Simulation summary

Within MACE-MPA-0 (machine-learned potential), YAlO3 in R-3 is found to have a stiffness matrix element C44 of 73.53 GPa, a VRH Poisson's ratio of 0.320, a longitudinal sound velocity vl (polycrystalline) of 7.466 km s⁻¹, a polycrystalline transverse sound velocity of 3.842 km s⁻¹ and a θD from elastic constants of 566.6 K. As measured, YAlO3 (Pnma) has a longitudinal speed of sound of 8.127 km/s (isotropic value from measured K). As measured, YAlO3 (perovskite structure, Pnma) has a transverse speed of sound of 4.57 km/s (polycrystal).